{"compound": "Ra2S", "space_group": "P-3m1", "system": "(0001) surface", "method": "r²SCAN+D4", "specific surface energy [J/m²]": 0.30}
{"compound": "C4 Hf2 Sc3 Ti1", "space_group": "P-3m1", "method": "r²SCAN", "formation energy from the elements [eV atom⁻¹]": -0.79}
{"compound": "Cu2 Se3 Si1", "space_group": "Cc", "method": "r²SCAN+rVV10", "atomic volume [A^3/atom]": 20.4}
{"compound": "F1 O4 Sc3", "space_group": "Cmc2_1", "method": "r²SCAN", "formation energy from the elements [eV atom⁻¹]": -3.91}
{"compound": "Ag5 Al7 Ba1", "space_group": "Imm2", "method": "r²SCAN", "rigidity modulus [GPa]": 47, "modulus of elasticity [GPa]": 117}
{"compound": "CdBe2S3", "space_group": "Cmc21", "system": "La on Be's site", "method": "the study of a defect in HSE06 (with r²SCAN's lattice and size correction)", "ionisation energy of the La donor (E_CBM − ED) from HSE06 [eV]": 0.93, "HSE06 defect acceptor level above the VBM [eV]": 3.29, "HSE06 depth of the defect's deepest level from the nearer band edge [eV]": 0.93}
{"compound": "SrZn2N2", "space_group": "Pnma", "method": "HSE06", "calculated electronic band gap [eV]": 1.67, "measured": "SrZn2N2 (P-3m1): band gap 1.6 eV (powder)"}
{"compound": "SrGa2O4", "space_group": "P21", "method": "HSE06", "calculated smallest direct gap [eV]": 4.81, "calculated band-gap energy (incl. SOC) [eV]": 4.81, "D_calc [g/cm3]": 4.71, "decomposition energy (negative if stable) [meV/atom]": -6, "measured": "SrGa2O4 (phase not stated): optical gap 4.7 eV (optical absorption)"}